At the HSE06@PBE level, bismoclite (BiOCl) (+2% uniaxial strain along [001]) shows a theoretical energy gap of 3.62 eV. Experiment gives unstrained BiOCl (P4/nmm) a band gap of 3.2 eV (approximate value).
At the GFN1-xTB (tight binding) level, B2NAs [Pmm2] (remark: doubtful: it relaxed to a cell whose proportions differ from the given one's by over 8%) shows a V/N of 12.7 Å3/atom.
According to DFT (PBEsol), MoW2N3 [P-62c, hexagonal] (+2% biaxial strain in the (11-20) plane) (remark: doubtful) has a total energy per atom referenced to zero strain of 12.18 meV per atom.
According to PBE+D3(BJ), high-temperature clinoenstatite (MgSiO3) [C2/c, monoclinic] (-2% uniaxial strain along [001]) has a theoretical energy gap of 4.52 eV. Experiment gives unstrained MgSiO3 (enstatite, Pbca) a band gap of 8.8 eV (300 K, normal-incidence specular reflectance).
According to r2SCAN+rVV10, Li5Cl4Br [I4/mmm, tetragonal] (at 4 GPa) has an average electron effective mass of 0.45 m_e.
According to MACE-MPA-0 (machine-learned potential), TaNiH [Amm2, orthorhombic] has a frequency of the lowest Γ-point optical mode (negative values denote imaginary frequencies) of -197.2 cm-1.
According to DFT (PBEsol), CuBe4P3 [P-6m2, hexagonal] (at 1 GPa) has a density of electronic states g(E) within roughly 0.2 eV on either side of the Fermi level of 0.348 states/eV per atom.
At the r2SCAN meta-GGA level, W3MoO12 [Cm, monoclinic] (+2.4% uniaxial strain along [100]) shows a unit-cell parameter a of 10.98 Å, a b lattice parameter of 10.81 Å, a lattice parameter c of 3.802 Å, a density of 6.173 g/cc, a mean NN distance of 1.790 Å and a distance from molybdenum to the closest atom in its first coordination shell of 1.753 Å.
According to DFT-LDA, FePtNi [P3m1, trigonal] (+1% biaxial strain in the (0001) plane) has a V/N of 12.4 Å3/atom.
At the PET-OMAD-S+D3(BJ) (machine-learned potential) level, BiSbSeTe2 [R3m, rhombohedral] (+1.5% biaxial strain in the (0001) plane, other dimensions held) (remark: without LO-TO splitting) shows a highest Γ-point phonon frequency of 167 cm-1.
According to PET-MAD-S 1.6 (machine-learned potential), PdGe [P6_3/mmc, hexagonal] has a ΔHf of -0.07 eV atom⁻¹.
At the DFT (PBE) level, orthorhombic SnF2 shows a theoretical energy gap of 3.35 eV.
At the r2SCAN+rVV10 level, MnO2 [P4_2nm, tetragonal] shows a maximum atom-resolved spin moment of 2.719 μB. In the lab, MnO2 (rutile, P42/mnm) shows an ordered moment of 2.34 μB (for Mn, neutron scattering).
At the DFT-LDA level, NbMo7N8 [P3m1, trigonal] (-3% uniaxial strain along [0001], other dimensions held) shows a density of electronic states g(E) within roughly 0.4 eV on either side of the Fermi level of 0.420 states/eV per atom.
At the DFT (PBEsol) level, MgCdZnO3 [Cm] shows a ΔHf of -1.73 eV atom⁻¹.
According to DFT-LDA, NaBiO2 [P63/mmc] has a ΔHf of -1.15 eV atom⁻¹.
According to r2SCAN+D3(BJ), LiSbS2 [C2/c, monoclinic] (+1.6% uniaxial strain along [010]) has a V/N of 20.7 Å3/atom.
According to DFT (PBE), InGaNAs [R3m, rhombohedral] (+1% uniaxial strain along [0001]) has a V/N of 19.8 Å3/atom.
According to DFT (PBEsol), a 2D sheet of TiPtSTe3 (-0.75% biaxial strain in its plane) (remark: doubtful) has a work function of 4.40 eV.
According to DFT (PBEsol), RuCo2Pd [P4/mmm, tetragonal] (remark: doubtful) has a V/N of 12.4 Å3/atom.
According to DFT (PBEsol), BaSr2Sn3O9 [P4/mmm, tetragonal] (-0.8% biaxial strain in the (001) plane) has an εzz (z normal to the (001) plane) of 0.453 %.
At the DFT (PBEsol) level, SnPb2Ge3 [I-4m2, tetragonal] (+3% uniaxial strain along [100]) shows a density of electronic states g(E) within roughly 0.2 eV on either side of the Fermi level of 0.142 states/eV per atom, a total energy per atom referenced to zero strain of 4.694 meV per atom and a uniaxial tensile stress (negative in compression) of 1.684 GPa.
At the DFT (PBE) level, Mg3CdO4 [Pm-3m, cubic] (-1.5% biaxial strain in the (111) plane, other dimensions held) (remark: doubtful) shows a hole effective mass (harmonic mean over directions) of 0.720 m_e.
According to r2SCAN meta-GGA, YSc4N5 [I4/m, tetragonal] has a theoretical energy gap of 0.42 eV.
According to AM05, Pb7S4Se3 [R3m] has an E_rel (reference: R-3m ordering, 29% unlike pairs) of 0.010 meV per atom.
According to TPSS, HfNbTi2Si4 [Pmm2, orthorhombic] (at 12 GPa) has a density of electronic states g(E) within roughly 0.2 eV on either side of the Fermi level of 0.540 states/eV per atom.
At the SevenNet-l3i5 (machine-learned potential) level, SrAl2TiO6 [P4/mmm, tetragonal] shows an elastic tensor component C11 of 314.1 GPa, an elastic tensor component C12 of 182.1 GPa, an elastic tensor component C13 of 120.3 GPa, an elastic tensor component C33 of 366.4 GPa and an elastic tensor component C44 of -268.3 GPa.
According to MACE-MPA-0 (machine-learned potential), ScN [F-43m, cubic] (on the lattice of InN) has a bulk modulus B of 91 GPa. When ScN (Fm-3m) is measured, the bulk modulus is 221 GPa (powder, synchrotron XRD in a diamond anvil cell to 53.9 GPa).
At the MS2 level, Sn4Ge3Si5 [Cm, monoclinic] (+3% biaxial strain in the (100) plane) (remark: doubtful: so small a gap may close between the k-points) shows a theoretical energy gap of 0.05 eV.
According to SevenNet-l3i5 (machine-learned potential), HfWNi2 [Pmmm] (remark: doubtful: it relaxed to a cell whose proportions differ from the given one's by over 8%) has a V/N of 14.8 Å3/atom.
According to EAM (force field), L12 Fe3Pt (+2% biaxial strain in the (001) plane, other dimensions held) has a frequency of the lowest Γ-point optical mode (negative values denote imaginary frequencies) of 133.3 cm-1.
At the PET-OMat-S (machine-learned potential) level, Co2Ni3Si10 [Immm] (-2% biaxial strain in the (001) plane) shows a V/N of 12.7 Å3/atom.